hexagonal LaAuSb [P6_3/mmc, no. 194]; r2SCAN+rVV10; sunlight absorbed by an opaque piece: 50 %; daylight through a 10 nm film: 23 %; width of hyperbolic range: 0.00 eV; mean interband ε2 from 800 to 2500 nm: 17
tetragonal MgTi2Ir2 [P4/mbm, no. 127]; DFT (r2SCAN); plasma frequency: 4.15 eV; rms Fermi velocity: 4.24 ×10⁵ m/s; resistivity times mean free path: 13.4 ×10⁻¹⁶ Ω m²; lowest plasma frequency: 3.69 eV; highest plasma frequency: 4.35 eV; resistivity times mean free path along best axis: 12.7 ×10⁻¹⁶ Ω m²
hexagonal HfFe3Ge2 [P6_3/mmc, no. 194]; DFT (r2SCAN); volume: 14 Å³ per atom
rhombohedral Y8Si3Te4Se [R-3m, no. 166]; r2SCAN+rVV10; mean Bader basin volume (Y): 16.5 Å³; mean Bader basin volume (Si): 35.2 Å³; mean Bader basin volume (Te): 40.3 Å³; mean Bader basin volume (Se): 32.8 Å³
monoclinic RbNaCN2 [P2/c, no. 13]; DFT (r2SCAN); energy above hull: 49 meV/atom; cohesive energy: 4.33 eV/atom; density: 2.85 g/cm³
triclinic K3TiO3(NH2) [P-1, no. 2]; DFT (r2SCAN); volume: 15 Å³ per atom
triclinic ZnInBr3 [P1, no. 1]; r2SCAN+rVV10; hole mass (at 12° from the normal to the bc plane): 1.3 m_e; hole mass (at 21° from [01−1]): 3.6 m_e; hole mass (at 12° from [011]): 6.7 m_e
tetragonal ThSb2 [P4/nmm, no. 129]; r2SCAN+rVV10; volume: 29 Å³ per atom [expt.: volume = 28.97 Å³/atom (diffraction)]
tetragonal TiNb4Mn5 [P4/mmm, no. 123]; DFT (r2SCAN); colour CIELAB (L*): 84; colour CIELAB (a*): -1; colour CIELAB (b*): 1; colour CIELAB (C*): 1
tetragonal UBr4F [I4/m, no. 87]; r2SCAN+rVV10; energy above hull: 9 meV/atom; cohesive energy: 4.02 eV/atom; density: 5.00 g/cm³; formation energy with spin-orbit coupling: -1.903 eV/atom
LaRh4Se8 [R-3m]; DFT (r2SCAN); nearest neighbours (Rh–Se): 2.46 Å; nearest neighbours (La–Se): 2.92 Å
orthorhombic La4IrSn8 [Pmm2, no. 25]; DFT (r2SCAN); states at Fermi level with spin-orbit coupling: 0.49 per eV per atom
Ca6InSi2 [Immm]; DFT (r2SCAN); states at the Fermi level: 0.48 per eV per atom
monoclinic Y2O(CN2)2 [C2/c, no. 15]; r2SCAN shifted to the HSE06 gap; refractive index at long wavelengths: 2.08; electronic permittivity: 4.33; refractive index at 589 nm: 2.13; birefringence at long wavelengths: 0.392; birefringence at 589 nm: 0.428; Abbe number: 32
tetragonal Y4ScCu5 [P4/mmm, no. 123]; DFT (r2SCAN); reflectance (450 nm): 33 %; reflectance (550 nm): 39 %; reflectance (633 nm): 47 %; reflectance (650 nm): 53 %
monoclinic Ir2Zn6Ga [C2/m, no. 12]; DFT (r2SCAN); states at the Fermi level: 0.30 per eV per atom